Mg2CaSb2 (P-3m1); DFT-HSE06; calculated bandgap energy 1.30 eV
BaSrTa2O7 (Immm); G0W0 with spin-orbit coupling; calculated bandgap energy 4.20 eV
Pb3CN2S2 (C2/m); DFT-HSE06; calculated bandgap energy 2.18 eV
VNa3O4 (Pmn21); DFT-r2SCAN; calculated bandgap energy 4.48 eV
NiGe2 (Cmce); DFT-r2SCAN; calculated bandgap energy 0.00 eV
LiBeF3 (R-3); DFT-HSE06; calculated bandgap energy 9.77 eV
tetragonal MoB, spin polarization neglected; DFT-r2SCAN; calculated bandgap energy 0.00 eV; vs measured: MoB (α, I41/amd): band gap 0 eV (metallic, no gap)
GaSCl (Pnnm); r2SCAN+D4; calculated bandgap energy 3.56 eV
ScAuS2 (P63/mmc); r2SCAN+rVV10; calculated bandgap energy 1.21 eV
Zn2Sr2As3 (C2/m); DFT-r2SCAN; calculated bandgap energy 0.34 eV
Ti2Cu2CsTe8 (Cm); r2SCAN+rVV10; calculated bandgap energy 0.00 eV
SnBeK2Sb2 (Pm); DFT-r2SCAN; calculated bandgap energy 0.29 eV
TaTiAlO6 (P312); DFT-HSE06; calculated bandgap energy 4.03 eV
NaVWO6 (R3); DFT-HSE06; calculated bandgap energy 3.45 eV
Mg2SrGe2 (I4/mmm); DFT-r2SCAN; calculated bandgap energy 0.00 eV
IrS2 (Pa-3); DFT-r2SCAN; calculated bandgap energy 0.00 eV; vs measured: IrS2 (Pnma): optical gap 0.9 eV (300 K, direct)
CsXeF7 (P213); DFT-r2SCAN; calculated bandgap energy 4.02 eV
Hg3Tl2SeS3 (Cc); DD-RSH-CAM with spin-orbit coupling; calculated bandgap energy 2.25 eV
Cu2Na4OTe2 (I4/mmm); DFT-HSE06; calculated bandgap energy 0.70 eV
AgHS (R3m); DFT-HSE06; calculated bandgap energy 1.76 eV
M'-YTaO4 (P2/c); DFT-HSE06; calculated bandgap energy 5.69 eV; vs measured: band gap 5.1 eV (powder, absorption edge and luminescence excitation)
TaTl3Se2 (P-6m2); r2SCAN+rVV10; calculated bandgap energy 0.00 eV
GaHg3OF7 (P3m1); an optimally tuned hybrid with spin-orbit coupling; calculated bandgap energy 3.40 eV
2H-WTe2 (P63/mmc); DFT-HSE06; calculated bandgap energy 1.24 eV; vs measured: WTe2 (Pmn21): band gap 0.07 eV (nanostructure, 1 layer, micro-focus laser ARPES at 30-40 K)
ordered Mg0.6Cd0.4 (P4/mbm); DFT-r2SCAN; calculated bandgap energy 0.00 eV
alpha-KHF2 (I4/mcm); DFT-HSE06; calculated bandgap energy 9.53 eV
CuLiK2F6 (Fm-3m); DFT-HSE06; calculated bandgap energy 3.99 eV
V4C3H (R-3m); DFT-r2SCAN; calculated bandgap energy 0.00 eV
In4RbBrCl4 (P4); DFT-HSE06; calculated bandgap energy 2.33 eV
AuLi3 (P63/mmc); DFT-r2SCAN; calculated bandgap energy 0.00 eV
NbHSeS (P63mc); DFT-HSE06; calculated bandgap energy 2.07 eV
InPbBr3 (R-3); DFT-HSE06; calculated bandgap energy 3.12 eV